Simulation summary

crystal  space group  case  experiment  theory  remark  result
gadolinium oxybromide  P4/nmm  biaxially strained by -3% in the (001) plane  -  PBE+D3(BJ)  -  lattice strain perpendicular to the (001) planes 5.608 %
FeSiY  P4/nmm  -  -  SevenNet-0 (machine-learned potential)  -  cell volume per atom 17.8 Å3/atom
ordered Ga₀.₇₅Al₀.₂₅N  P-43m  biaxially strained by -0.8% in the (001) plane  -  PET-MAD-S 1.6+D3(BJ) (machine-learned potential)  -  lowest optical-branch frequency at the BZ center (negative for an imaginary mode) 197.5 cm^-1
yttrium fluoride  P-3m1  at 12 GPa  YF3 (Pnma) at ambient pressure: highest zone-centre phonon 514 cm⁻¹ (295 K, polarized Raman)  LDA  without LO-TO splitting  highest Γ-point phonon frequency 538 cm^-1